DFT results

ZrO2 (space group P42/nmc), -3.6% biaxial strain in the (110) plane, other dimensions held; HSE06@PBE; calculated Eg^dir: 5.987 eV; vs lab value: ZrO2 (tetragonal, P42/nmc): smallest direct gap 5.87 eV (film, nanostructure, 5 nm layers in Al2O3 nanolaminate, Al2O3 absorption subtracted, optical transmission and reflection)
rhombohedral Ag2ClBr (space group R-3m, #166), biaxially strained by -3% in the (0001) plane; revPBE+D3(BJ); calculated Eg^dir: 0.781 eV
SnO (stannous oxide), isolated sheet, uniaxial strain of +0.8% in the sheet plane, transverse to the shortest primitive vector; RPBE; calculated Eg^dir: 2.901 eV
orthorhombic SnGe3O8 (space group Cmmm, #65), under uniaxial strain of -3% in the [001] direction; PBE0@PBE; calculated Eg^dir: 3.632 eV
wurtzite cadmium(II) telluride; DFT-PBEsol; calculated Eg^dir: 0.684 eV; vs lab value: CdTe (P63mc): band gap 1.47 eV (film, UV-Vis absorption)
hexagonal WMoTe4 (space group P-6m2, #187), biaxially strained by +0.5% in the (0001) plane; GW (G0W0@PBE); calculated Eg^dir: 1.247 eV
orthorhombic ZnSiO3 (zinc metasilicate) (space group Ibam, #72); hybrid DFT (HSE06); calculated Eg^dir: 5.521 eV
rhombohedral Li2TaNbO6 (space group R3, #146), under uniaxial strain of -1% in the [0001] direction; GLLB-SC; calculated Eg^dir: 6.113 eV
rhombohedral AlIn2GaO6 (space group R3, #146); vdW-DF2; calculated Eg^dir: 2.023 eV
rhombohedral CrCl3 (space group R-3); HSEsol; calculated Eg^dir: 3.909 eV; highest spin magnetic moment among all atomic sites: 2.765 Bohr magnetons; vs lab value: optical gap 1.76 eV (single crystal, low-temperature absorbance), ordered moment 2.86 μB (single crystal, for Cr, 5.5 K, single-crystal neutron diffraction)
hexagonal LiI (lithium iodide) (space group P63/mmc, #194); HSE06@PBE; calculated Eg^dir: 5.196 eV; vs lab value: LiI (Fm-3m): band gap 6.0 eV
rhombohedral Ge5Si9 (space group R3m, #160), biaxially strained by -0.5% in the (10-10) plane; DFT-PBEsol; calculated Eg^dir: 0.811 eV
W2MoS3Se3, isolated sheet, +3% equibiaxial in-plane strain; DFT-PBE; calculated Eg^dir: 1.298 eV
KLaZr2O6 (space group I-42m), +1.6% biaxial strain in the (001) plane; HSE06@PBE; calculated Eg^dir: 5.407 eV
SrTi2SnO6 (space group P4/mmm); DFT (LDA); calculated Eg^dir: 1.576 eV
trigonal PbNbAsO6 (space group P312, #149); DFT (r2SCAN); calculated Eg^dir: 1.556 eV
orthorhombic TaNbO5 (space group Pmc21, #26); HSE06@PBE; calculated Eg^dir: 3.848 eV
In2AlP2As (space group P3m1); BLYP; calculated Eg^dir: 0.175 eV
hexagonal WMoS2Se2 (space group P-6m2, #187), (0001)-plane biaxial strain: -3.6%, cell clamped out of plane; DFT (r2SCAN); calculated Eg^dir: 1.625 eV; vs lab value: WMoS2Se2 (alloy, P63/mmc): optical gap 1.74 eV (nanostructure, UV-Vis absorbance)
naquite (iron monosilicide), under uniaxial strain of -3% in the [111] direction; HSEsol (remark: doubtful: the step to a band edge, which was taken from another method's bands, may not hold here); calculated Eg^dir: 1.290 eV; vs lab value: unstrained FeSi (cubic FeSi (B20), P213): smallest direct gap 0.07 eV (single crystal, 7 K, spectroscopic ellipsometry)
Sb3AsSe3 (space group R3m), +2.4% uniaxial strain along [1-100]; hybrid DFT (HSE06); calculated Eg^dir: 1.788 eV
rhombohedral LiHNb2O6 (space group R3, #146), pressure: 1.5 GPa; DFT-PBEsol; calculated Eg^dir: 3.204 eV
hexagonal Ge3Si (space group P63mc, #186), (0001)-plane biaxial strain: -2.4%, cell clamped out of plane; GFN1-xTB (tight binding) (remark: doubtful: the gap is so narrow that the bands may be crossed or inverted); calculated Eg^dir: 0.604 eV
tetragonal KYHf2O6 (space group P4/mmm, #123); TPSS; calculated Eg^dir: 3.556 eV
monoclinic Sc3GaN4 (space group Pm, #6); mBJ; calculated Eg^dir: 2.626 eV
orthorhombic CsO (caesium peroxide) (space group Immm, #71), pressure: 2 GPa; HSE06@PBE; calculated Eg^dir: 3.467 eV
cristobalite-type BPO4 (space group I-4); GLLB-SC; calculated Eg^dir: 12.02 eV
thallium indium sulfide-II, shear strain of +6.75% between the [0001] and [11-20] directions; GW (G0W0@PBE); calculated Eg^dir: 1.650 eV; vs lab value: unstrained TlInS2 (monoclinic layered, C2/c): smallest direct gap 2.28 eV (300 K, optical measurements)
InGaCdO4 (space group R3m), on the lattice of InGaZnO4; DFT (LDA); calculated Eg^dir: 1.043 eV
rhombohedral GeSb2Se2Te2 (space group R3m, #160); DFT (LDA) (remark: doubtful: the gap is so narrow that the bands may be crossed or inverted); calculated Eg^dir: 0.207 eV
Rb2SnI6 (space group Fm-3m); GLLB-SC; calculated Eg^dir: 0.803 eV
Pb2ZrTiO6 (space group P4/mmm), started as Pmmm; DFT-PBE; calculated Eg^dir: 1.686 eV